Computed values

Within r2SCAN0, rock-salt barium monoxide is found to have a mean atomic volume of 21 Å3/atom.
Within DFT-r2SCAN, Sr6Co4O13 [Cmmm] is found to have a bulk modulus K of 118 GPa.
Within DFT-HSE06, BiMnO(AsO4) [P-1] is found to have a largest atomic magnetic moment of 4.21 μB, a Js of 0.00 T and a min(E_non-FM) − EFM of -4 meV per magnetic atom.
Within DFT-r2SCAN, the (10-14) surface of Zr6CO [R32] is found to have a surface energy of 1.9 J/m².
γ-Sr2GeSe4 was studied in DD-r2SCANH with spin-orbit coupling, where its calculated band gap equals 3.1 eV. As measured, Sr2GeSe4 (Ama2) has a band gap of 2.0 eV (optical).
Within DFT-r2SCAN, interstitial S in Hf3ZrN4 [P63/mmc] is found to have a ΔM_tot of the cell on adding one S atom of 0.00 μB.
Within r2SCAN+rVV10, ZnInGeAs3 [Cm] is found to have a crystal density of 5.47 g/cc, a formation energy with respect to competing phases of 26 meV/atom, a cohesion energy of 3.17 eV per atom and a total DOS at the Fermi energy of 0.00 per eV per atom.
Within DFT-r2SCAN, the (1 1 0) surface of Fe2TiSi [Fm-3m] (without spin polarization) is found to have a surface energy of 3.0 J/m².
Interstitial beryllium (Be_i) in MnCo7 [Fm-3m] was studied in DFT-r2SCAN, where its binding energy of a single interstitial Be atom equals -2.02 eV, its volume occupied by a single inserted Be atom equals 9.6 Å^3 and its ΔM_tot of the cell on adding one Be atom equals -0.82 μB.
The (1 0 2) surface of Cu2BeSiTe4 [I-42m] (slab: large) was studied in the study of adsorption in HSE06+D4 (starting from r2SCAN+rVV10's structures) (remark: at this coverage), where its HSE06-D4 Ead of H equals -0.65 eV.
Within rev-vdW-DF2, In2Sb2Te5 [P-3m1] is found to have a mean atomic volume of 32 Å3/atom.
Hf2TiN2 [C2/m] was studied in DFT-r2SCAN, where its net magnetic moment μ equals 0.0 μB per atom.